MACE-MPA-0 (machine-learned potential) run on ordered Ge0.5Si3.5C in R3m, at 6 GPa finished: lowest zone-center optical phonon frequency (negative if imaginary) = 59.50 cm^-1
AM05 run on Mg2Cd2HgTe5 in R3m, -2.4% biaxial strain in the (0001) plane finished: strain energy per atom = 8.895 meV/atom, average in-plane stress (tensile positive) = -1.731 GPa
r²SCAN run on Pt3Sb in P63/mmc finished: crystal density = 17.45 g/cm3, mean distance to the closest neighbouring atom = 2.794 Å, unit-cell parameter a = 5.601 Å, unit-cell edge length c = 4.951 Å, mean bond length between the Pt site and its 12 nearest neighbours = 2.878 Å
PET-OMat-S (machine-learned potential) run on Sn2Si2CGe3 in Pmm2 finished: enthalpy of formation = 0.34 eV atom⁻¹
HSE06 run on InSb2AlP3As in Amm2 (remark: doubtful: it includes the strain energy of another functional's geometry) finished: ΔE_mix vs. Amm2 In3AlP3As and Amm2 Sb3AlP3As = 213.0 meV/atom
HSE06 run on CGaTa2 MAX phase in P6_3/mmc, (0001) in-plane biaxial strain of +2.4% finished: mean density of states in a window of roughly ±0.2 eV centred on E_F = 0.326 states/eV per atom, strain energy per atom = 14.12 meV/atom, average in-plane stress (tensile positive) = 6.360 GPa
HSEsol run on CaInVF6 in P312, -2.25% uniaxial strain along [0001] finished: maximum spin magnetic moment on a single atom = 1.645 μB, strain energy per atom = 0.581 meV/atom, uniaxial stress (+ tensile, − compressive) = -0.459 GPa
PBEsol run on Cd4ZnSeTe4 in I-4m2 finished: volume = 31.6 Å3/atom
PBEsol run on Ga2SSi in I-42d finished: lowest zone-center optical phonon frequency (negative if imaginary) = 78.78 cm^-1, average electronic part of the relative permittivity = 12.07, long-wavelength index of refraction (isotropic average) = 3.474
r²SCAN run on ordered Ge0.2Si0.8C in Imm2 finished: crystal density = 3.826 g/cm3, mean distance to the closest neighbouring atom = 1.890 Å, unit-cell parameter a = 3.110 Å, cell parameter along the b axis = 15.55 Å, unit-cell edge length c = 4.397 Å, mean bond length between the Ge site and its 4 nearest neighbours = 1.963 Å
HSE06 run on MgNScY2 in P4/mmm finished: mean density of states in a window of roughly ±0.4 eV centred on E_F = 0.455 states/eV per atom
r2SCAN+rVV10 run on HfS2Se4Zr2 in P3m1 finished: crystal density = 5.574 g/cm3, mean distance to the closest neighbouring atom = 2.628 Å, unit-cell parameter a = 3.736 Å, unit-cell edge length c = 18.27 Å, mean bond length between the Hf site and its 6 nearest neighbours = 2.615 Å
PET-OMAD-S (machine-learned potential) run on AgAl3Ti4 in I4/mmm finished: incompressibility = 110 GPa
HSE06 run on Ag2Pd in P-3m1, keeping the PdZn2 lattice finished: calculated bandgap = 0.00 eV
HSE06 run on In3Pd2 in P-3m1, +2% uniaxial deformation along [11-20] finished: volume = 20.2 Å3/atom
HSE06 run on Li2NaSe9 in Imm2 finished: volume = 24.4 Å3/atom
r2SCAN+D3(BJ) run on O6Sc3Y in R-3 finished: ε(0) = 16.6
HSE06 run on MgGa2Se4 in Fd-3m finished: volume = 22.9 Å3/atom
TM run on HfZn2 in P6/mmm finished: volume = 16.2 Å3/atom; vs experiment: HfZn2 (Fd-3m): volume 16.34 Å³/atom (diffraction)
vdW-DF2 run on MoP4Ta2W in P-6m2 finished: mean density of states in a window of roughly ±0.2 eV centred on E_F = 0.521 states/eV per atom
SG4 run on C2CuNa in P4/mmm (remark: without LO-TO splitting) finished: highest Γ-point phonon frequency = 1973 cm^-1
HSE06 run on AgCd2InS4 in I-42m, at 1.5 GPa finished: calculated E_g (direct) = 1.799 eV
r2SCAN+rVV10 run on BrHILu in P6_3mc finished: m_h* (harmonic average over directions) = 0.853 m_e
PBEsol run on SSe2Sn5Te2 in R3m finished: lowest zone-center optical phonon frequency (negative if imaginary) = 15.12 cm^-1
SCAN+rVV10 run on chalcopyrite CuGaS2 in I-42d finished: volume = 18.3 Å3/atom; vs experiment: volume 18.72 Å³/atom (diffraction)
HSE06 run on CuNiRhZr in Pmmm finished: polycrystalline transverse sound velocity = 2.995 km/s, Debye temperature from elastic constants = 413.3 K
PET-OMat-S (machine-learned potential) run on CoPt3Si8 in Pm-3m finished: volume = 15.4 Å3/atom
PET-OMat-S (machine-learned potential) run on Heusler AlIr2Mn finished: volume = 13.9 Å3/atom
LDA run on AuHfIn in Cmcm finished: mean density of states in a window of roughly ±0.2 eV centred on E_F = 0.420 states/eV per atom
PBEsol run on S5Se3Sn2WZr in P1 finished: incompressibility = 30 GPa
LDA run on Mo2S5Te3Ti2 in P3m1, +2.25% uniaxial deformation along [1-100] finished: calculated bandgap = 0.00 eV
PBEsol run on γ-CuI, at 1 GPa (remark: without LO-TO splitting) finished: highest Γ-point phonon frequency = 153 cm^-1; vs experiment: CuI (zinc blende (gamma), F-43m) at ambient pressure: highest zone-centre phonon 133.3 cm⁻¹ (single crystal, 10 K, first-order Raman scattering)